RbBrCl2 (R-3m) was studied in PBEsol, where its mean atomic volume equals 29.5 Å³/atom.
Within mBEEF, TaNb2P3 (tantalum niobium phosphide) (I41md) is found to have a mean atomic volume of 15.5 Å³/atom.
Within LDA, gold(III) bromide (AuBr3) (P-1) (at 1.5 GPa) is found to have a mean atomic volume of 25.4 Å³/atom. In experiments on AuBr3 (P21/c) at ambient pressure, the volume is 30.66 Å³/atom (diffraction).
Within r2SCAN, In2Al2PBi3 (P3m1) is found to have a mean atomic volume of 32.0 Å³/atom.
Within r2SCAN, intermetallic Pd2RhAl3 (P-3m1) is found to have a mean atomic volume of 13.9 Å³/atom.
Within HSE06, Ta4CuNi2 (Cmmm) is found to have a mean atomic volume of 14.8 Å³/atom.
HfCu2Si2 (I4/mmm) was studied in PBEsol, where its mean atomic volume equals 13.9 Å³/atom.
Within LDA, Ca2CdTe3 (calcium cadmium telluride) (P-3m1) is found to have a mean atomic volume of 28.8 Å³/atom.